First-principles data

We ran rVV10 on KNb2O6Y (#123) and found that its density of electronic states g(E) within roughly 0.2 eV on either side of the Fermi level is 0.321 states/eV per atom. We ran DFT (PBE) on BiInS2Te (#44) (pressure: 4 GPa) and found that its mean atomic volume is 27.5 Å^3/atom. When Co2OSSb2 (#6) ((010) in-plane biaxial strain of +0.75%) is calculated with DFT (PBEsol), the theoretical bandgap is 0.00 eV. We ran DFT (PBEsol) on HfO4Sn (#47) and found that its hole effective mass mh* harmonically averaged over directions is 1.653 m_e. When Dy2Hf2O7 pyrochlore is calculated with PET-OMat-S (machine-learned potential), the mean atomic volume is 13.1 Å^3/atom. We ran r2SCAN+D3(BJ) on AgGaSeTe (#160) and found that its mean atomic volume is 25.3 Å^3/atom. When fcc Mo is calculated with DFT (PBE), the mean atomic volume is 16.0 Å^3/atom. When Mo (Im-3m) is measured, the volume is 15.57 Å³/atom (diffraction). We ran r2SCAN meta-GGA on CdHgZn2S4 (Cm) (-3.6% biaxial strain in the (010) plane) and found that its theoretical bandgap is 1.37 eV.